Calculated properties

SrHfSi3O9 in P-6c2
functional: r²SCAN
volume: 13.6 Å³ per atom

SnPb$_4$S$_4$Se in I4mm
functional: PET-MAD-S 1.6 (machine-learned potential)
volume: 27.1 Å³ per atom

calcite-type InBO$_3$ in R$\bar{3}$c
functional: AM05
volume: 10.6 Å³ per atom
experiment: volume 10.36 Å³/atom (296 K, diffraction)

BaSr4Ta2Nb2O15 in P3m1
functional: GGA-PBEsol
volume: 13.4 Å³ per atom

RuO2 in P42/mnm
functional: SevenNet-0 (machine-learned potential)
volume: 10.8 Å³ per atom
experiment: volume 10.45 Å³/atom (diffraction)

Ga6P2As3Sb in Cm
functional: GFN1-xTB (tight binding)
volume: 24.2 Å³ per atom

CdZn$_3$Li$_4$As$_4$ in P$\bar{4}$3m
functional: PET-OMAD-S (machine-learned potential)
volume: 17.7 Å³ per atom

zinc-blende InP in F-43m
functional: AM05
volume: 25.9 Å³ per atom
experiment: volume 25.41 Å³/atom (diffraction)

CdPbSe2 in P4/mmm
functional: GGA-PBE
volume: 27.0 Å³ per atom

Ga$_2$In$_2$PSb$_2$As in P1
functional: GGA-PBE
volume: 28.7 Å³ per atom

MgGeO$_3$ in C2/m
functional: GGA-PBEsol
volume: 10.1 Å³ per atom
experiment: MgGeO3 (C2/c): volume 10.88 Å³/atom (293 K, diffraction)

antiperovskite Ca$_3$NSb
functional: PET-OMAD-S+D3(BJ) (machine-learned potential)
volume: 21.2 Å³ per atom
experiment: volume 22.87 Å³/atom (diffraction)